Computed values

chalcopyrite CdSiAs2 in I-42d; PET-MAD-S 1.6+D3(BJ) (machine-learned potential); mean atomic volume: 24 Å3/atom
Mo in Im-3m; r²SCAN; mean atomic volume: 16 Å3/atom [experiment: volume 15.57 Å³/atom (diffraction)]